DFT results

r2SCAN+rVV10 run on intermetallic NbNi3(100) [#59], d_slab = 8.4 Å finished: electron work function = 4.85 eV
optB88-vdW run on rhombohedral Sb(11-20) [#166], d_slab = 8.8 Å finished: electron work function = 4.41 eV [experiment: Sb (R-3m): work function 4.55 eV (polycrystal, preferred literature value)]
r2SCAN run on niobium tungsten selenide NbWSe4, Bi on the Nb site in a sheet, x_Bi = 16.7% finished: electron work function = 5.47 eV
PBEsol run on beryllium cobalt silicide BeCo2Si [#225], (110) face, d_slab = 5.6 Å finished: electron work function = 5.13 eV
optB86b-vdW run on hafnium zirconium nitride HfZr2N3 [#71], (001) face, d_slab = 14.4 Å finished: electron work function = 3.22 eV
BLYP run on W3SiGe5(010) [#42], d_slab = 21.2 Å finished: electron work function = 4.02 eV
PBEsol run on PtSn4 [Ccce], (110) surface, 11.2 Å film finished: electron work function = 4.19 eV [experiment: PtSn4 (orthorhombic PtSn4, Ccce): work function 4.7 eV (film, (010) face, photoemission secondary electron cut-off)]
LDA run on TiMoNH(11-20) [#160], d_slab = 5.9 Å finished: electron work function = 3.75 eV
PBEsol run on SrCu2As2 [I4/mmm], (100) surface, 4.1 Å film finished: electron work function = 3.46 eV
r2SCAN run on CuAl2-type AgIn2(101), d_slab = 8.9 Å finished: electron work function = 4.01 eV
PBE run on Mn2Fe3 [Immm], (001) surface, 18.8 Å film (remark: doubtful) finished: electron work function = 4.25 eV
PBEsol run on intermetallic TaW(010) [#65], d_slab = 18.5 Å finished: electron work function = 4.87 eV
revPBE run on MgFeF4, (100) film, about 10 Å thick ({110} on the underlying tetragonal axes) finished: electron work function = 4.99 eV
PBEsol run on Li3Cd [Fm-3m], (110) surface, 9.3 Å film finished: electron work function = 3.32 eV
PBEsol run on TiNbAl6 [C2/m], (010) surface, 9.6 Å film finished: electron work function = 4.13 eV
PBE run on Nb2Cr2CN [P4mm], (110) surface, 6.4 Å film (remark: doubtful) finished: electron work function = 4.00 eV
PBEsol run on monoclinic TiO(100), d_slab = 7.9 Å finished: electron work function = 3.30 eV [experiment: TiO (phase not stated): work function 4.7 eV (photoemission spectroscopy)]
r2SCAN run on arsenopyrite-type RuSbTe(001), d_slab = 12.1 Å finished: electron work function = 4.78 eV
PBEsol run on hafnium zirconium silicide HfZrSi2 [#31], (100) face, d_slab = 3.8 Å finished: electron work function = 3.98 eV
LDA run on Sn2TeS2Se [#8], 2D sheet, number of layers: 1 (remark: doubtful) finished: electron work function = 5.48 eV
PBE run on titanium ruthenium oxide TiRuO4 [#65], (010) face, d_slab = 13.3 Å finished: electron work function = 5.86 eV
PBEsol run on NiCuSb2 [P-3m1], (10-10) surface, 3.5 Å film finished: electron work function = 4.79 eV
PBEsol run on antifluorite Mg2Ge(311) [#225], d_slab = 13.4 Å finished: electron work function = 3.86 eV
PBEsol run on tantalum lead selenide TaPbSe2 [#187], (11-20) face, d_slab = 8.5 Å finished: electron work function = 4.16 eV